Simulation summary

formula; space group; case; theory; result; measured
MnCu₄In; #216; UUDD spin arrangement; LDA; "DOS near E_F (about ±0.4 eV) 0.489 states/eV per atom; maximum site-projected spin moment 3.519 μ_B"; MnCu4In (P63mc): ordered moment = 4.5 μB (for Mn, at 22 K, by neutron diffraction)
La₂Cu₂O₅; #55; -1.2% equibiaxial strain in (001); r2SCAN+SOC; DOS near E_F (about ±0.4 eV) 0.236 states/eV per atom; -
ordered Hf₀.₈Zr₀.₂S₁.₆Te₀.₄; #156; -; HSE06; DOS near E_F (about ±0.4 eV) 0.188 states/eV per atom; -
C₄N₅S₃; #2; under 1 GPa pressure; r2SCAN+D3(BJ)-ATM; DOS near E_F (about ±0.4 eV) 0.173 states/eV per atom; -